First-principles data

* cubic CaTe₂ in Pa3̄, No. 205: PBEsol0 theoretical smallest direct gap 3.264 eV
* ordered GaTe₀.₅Se₀.₅, two-dimensional crystal, +1% in-plane uniaxial strain perpendicular to the shortest lattice vector: DFT-PBEsol theoretical smallest direct gap 1.210 eV
* orthorhombic HfSnO₄ in Cmmm, No. 65, under biaxial strain of +0.5% in the (001) plane: GW (G₀W₀@PBE) theoretical smallest direct gap 3.873 eV
* rhombohedral Li₂TaNbO₆ in R3, No. 146, at 6 GPa: DFT-r2SCAN theoretical smallest direct gap 4.147 eV
* tetragonal CuAuRe₂O₈ in I4̄, No. 82: DFT-HSE06 theoretical smallest direct gap 1.893 eV
* Mg2ZnSe2S in Cmc21: HSE06@PBE theoretical smallest direct gap 3.489 eV
* monoclinic Sc₂MgCdIn₂O₈ in Pm, No. 6: DFT-r2SCAN theoretical smallest direct gap 2.295 eV
* tetragonal CsP₄F₁₃ in I4̄, No. 82: PBE+D3 theoretical smallest direct gap 4.752 eV
* tetragonal HfSiO₄ in P4̄2₁m, No. 113: PBE0 theoretical smallest direct gap 5.605 eV
* trigonal InGaAlP₃ in P3m1, No. 156, -0.75% [11̄00] uniaxial strain: DFT-PBE theoretical smallest direct gap 0.966 eV
* CdP2SnS6, sheet: DFT-HSE06 theoretical smallest direct gap 3.017 eV
* Sr2ZrTiO6 in I4/m: TASK theoretical smallest direct gap 3.530 eV
* trigonal TiSiC₂ in P3m1, No. 156, +1% [0001] uniaxial strain: DFT-PBEsol theoretical smallest direct gap 1.037 eV
* tetragonal CO₂ in P4₂/mnm, No. 136, at 4 GPa: PBE0@PBE theoretical smallest direct gap 3.657 eV
* monoclinic SiWO₅ in Pm, No. 6, under biaxial strain of +1.5% in the (001) plane: GW (G₀W₀@PBE) theoretical smallest direct gap 4.229 eV
* trigonal Cu₄In₃GaO₈ in P3̄m1, No. 164: PW91 theoretical smallest direct gap 0.854 eV
* columbite-type SnO₂: HSE06@PBE theoretical smallest direct gap 2.734 eV; vs expt.: SnO2 (Pbcn): band gap = 3.74 eV (film, optical transmission)
* rhombohedral ordered MgS₀.₅Se₀.₅ in R3m, No. 160: DFT-PBE theoretical smallest direct gap 2.630 eV
* LuAlO3 in Cm, on the lattice of InAlO3: r2SCAN+rVV10 theoretical smallest direct gap 4.558 eV
* orthorhombic ScTaO₄ in Cmmm, No. 65, under biaxial strain of -1% in the (100) plane: DFT-HSE06 theoretical smallest direct gap 4.113 eV
* rhombohedral Ag₃SBr in R3, No. 146: HSE06@PBE theoretical smallest direct gap 1.892 eV
* MgZnO2 in P3m1, +2% biaxial strain in the (0001) plane: GW (G₀W₀@PBE) theoretical smallest direct gap 3.344 eV; vs expt.: MgZnO2 (alloy, P63mc): band gap = 4.5 eV (film)
* ZnWO3 in C2/m: PBE+U theoretical smallest direct gap 0.363 eV
* InAlPAs in R3m, -1.5% biaxial strain in the (0001) plane: PBE0@PBE theoretical smallest direct gap 2.144 eV
* HfWO5 in I4mm: HSE06@PBE theoretical smallest direct gap 3.296 eV
* trigonal Ga₂AlP₃ in P3m1, No. 156, -2% [0001] uniaxial strain: GW (G₀W₀@PBE) theoretical smallest direct gap 2.490 eV
* cubic ordered Si₀.₆₂₅Ge₀.₃₇₅ in P4̄3m, No. 215, at 1 GPa: GFN1-xTB (tight binding) theoretical smallest direct gap 0.219 eV
* cubic perovskite SrTiO₃, +1% [001] uniaxial strain: DFT-HSE06 theoretical smallest direct gap 3.621 eV; vs expt.: unstrained SrTiO3 (perovskite, Pm-3m): smallest direct gap = 3.75 eV (ellipsometry)
* tetragonal LaBiAl₂O₆ in P4/mmm, No. 123: LAK theoretical smallest direct gap 3.956 eV
* rhombohedral ordered Cd₀.₂Zn₀.₈S in R3m, No. 160: DFT (LDA) theoretical smallest direct gap 1.395 eV; vs expt.: Cd0.2Zn0.8S (alloy, F-43m): band gap = 3.25 eV (film, 190 nm, optical absorption)
* tetragonal Pb₂TiSnO₆ in P4/mmm, No. 123: PBE0 theoretical smallest direct gap 3.769 eV
* rhombohedral InS in R3m, No. 160: DFT-PBEsol theoretical smallest direct gap 0.616 eV; vs expt.: InS (orthorhombic, Pnnm): smallest direct gap = 2.58 eV (single crystal, 10 K, optical absorption)